Computed values

Hf2Mo3Si4 (space group Pnma) by r2SCAN meta-GGA => bulk modulus 205 GPa
epsilon-InSe by r2SCAN+rVV10 => bulk modulus 28 GPa [measured: InSe (3-layer polytype, R3m): bulk modulus 35 GPa (ultrasonic measurement)]
Sr2CuAl7 (space group I4/mmm) by r2SCAN meta-GGA => bulk modulus 63 GPa
MnInO3 (space group P63/mmc) by r2SCAN meta-GGA => bulk modulus 193 GPa
Sc4InN3 (space group P6_3/mmc) by r2SCAN+rVV10 => bulk modulus 146 GPa
ReSi7O16 (space group P1) by r2SCAN meta-GGA => bulk modulus 21 GPa
Zr2SnO6 (space group C2/m) by r2SCAN+U => bulk modulus 218 GPa
kesterite Ag2ZnGeS4 by r2SCAN+rVV10 => bulk modulus 69 GPa
TiCo4Al3 (space group I4/mmm) by r2SCAN meta-GGA => bulk modulus 176 GPa
olivine-type Mg2SnSe4 by r2SCAN meta-GGA => bulk modulus 46 GPa
Bi2Ta3S6 (space group P63/mcm) by r2SCAN meta-GGA => bulk modulus 76 GPa
BaMn3O6 (space group C2/m) by r2SCAN meta-GGA => bulk modulus 140 GPa
Na4AgCl5 (space group I4/m) by r2SCAN+rVV10 => bulk modulus 33 GPa
HgCdSbCl (space group Pmma) by r2SCAN+rVV10 => bulk modulus 23 GPa
YCu2Si2 (space group I4/mmm) by r2SCAN meta-GGA => bulk modulus 125 GPa
Sm6NpO12 (space group R-3) by r2SCAN meta-GGA => bulk modulus 143 GPa